Compound & Symmetry & Functional & Volume [Å³/atom] & measured \\
\hline
SrO2 & P4332 & DFT-r2SCAN & 24.2 & SrO2 (I4/mmm): volume = 13.76 Å³/atom (diffraction) \\